Computed values

- Mn$_{2}$Ni$_{3}$Ga in P6$_{3}$/mmc, (20$\bar{2}$3) slab: DFT-r2SCAN surface energy 1.97 J/m2
- TlSbO$_{2}$ in Cc: DFT-HSE06 calculated band gap 3.06 eV
- Cs$_{8}$Fe$_{8}$SnGe$_{15}$O$_{48}$ in P1: r2SCAN+U shear modulus 15 GPa, Young's modulus 39 GPa
- TlIn$_{5}$Hf$_{2}$(BO$_{3}$)$_{8}$ in R$\bar{3}$, (0001) slab: DFT-r2SCAN (remark: may be polar) surface energy 0.95 J/m2
- Cd$_{3}$TeSe$_{2}$ in Fdd2: r2SCAN+rVV10 bulk modulus 50 GPa
- NaLiO in P4/nmm: DFT-r2SCAN bulk modulus 70 GPa
- CdIn$_{2}$S$_{4}$ in Fd$\bar{3}$m: DFT-r2SCAN electronic permittivity by r2SCAN 6.37 [measured: electronic permittivity = 6.5]
- Pa$_{2}$CuAu$_{3}$ in P6/mmm: DFT-r2SCAN (remark: the magnetic order is undecided) largest atomic moment 0.90 μB, magnetisation 0.00 T, size of the spin polarisation at Fermi level 6 %, lead of parallel spins over the best other order -6 meV per magnetic atom
- KZr2Se3S in Cmcm: r2SCAN+rVV10 (remark: with most of the surface rearranged) mean surface energy of the equilibrium shape 0.42 J/m², share of the equilibrium shape on its main form of face 30 %, flatness of the equilibrium shape 1.39, elongation of the equilibrium shape 1.2, sphericity of the equilibrium shape 0.90, formation energy of a 5 nm particle -1.499 eV per atom
- Ca$_{2}$Ag$_{2}$InV$_{3}$O$_{12}$ in Cc: DFT-r2SCAN density 4.52 g/cm³, energy above competing phases 11 meV/atom, cohesive energy 5.39 eV/atom
- Ta$_{2}$NbOs$_{2}$ in I4/mmm: DFT-r2SCAN shear modulus 93 GPa, Young's modulus 249 GPa
- LiAuSc6I12 in R-3, (11-20) surface: r2SCAN+rVV10 ionization potential 4.60 eV
- Zn$_{16}$Sn$_{7}$TeO$_{32}$ in C2/m: r2SCANh calculated band gap 1.79 eV
- ScTaRe$_{3}$Al in P6$_{3}$mc: DFT-r2SCAN formation energy -0.38 eV/atom
- Sb$_{14}$Te$_{3}$ in P$\bar{3}$m1: r2SCAN+D4 magnetic moment 0.00 μB/atom
- PbZn$_{2}$O$_{4}$ in Cmmm: r2SCAN+U volume 12.3 Å³/atom
- MgZn4O5 in I-4: r2SCAN+rVV10 density 5.18 g/cm³, energy above competing phases 36 meV/atom, cohesive energy 4.16 eV/atom
- TaMo2SnN in P4/nmm: DFT-r2SCAN density 10.80 g/cm³, energy above competing phases 146 meV/atom, cohesive energy 5.85 eV/atom, states at Fermi level 0.46 per eV per atom
- CdPd7BrF15 in R3: r2SCAN0 volume 13.2 Å³/atom
- TmVO$_{4}$ in I4$_{1}$/a: DFT-r2SCAN volume 11.3 Å³/atom [measured: TmVO4 (I41/amd): volume = 12.66 Å³/atom (diffraction)]
- Sr$_{5}$Ru$_{3}$H$_{16}$ in R3m, gap: HSE06, wavelength: 589, thickness: 500: r2SCAN with independent particles and HSE06's gap spread of the onset of absorption between polarisations 0.18 eV, absorption coefficient at 589 nm 0.00 per μm, limiting solar efficiency of a film 500 nm thick 5.7 %, electronic permittivity by independent particles 4.24
- TaAgAl in P2/m, (001) slab: DFT-r2SCAN surface energy 0.88 J/m2
- Cu$_{3}$O$_{2}$(O$_{2}$) in P$\bar{1}$: r2SCAN+U+rVV10 density 6.25 g/cm³
- Cu2ZnTiS4 in P-42m: DFT-HSE06 volume 19.2 Å³/atom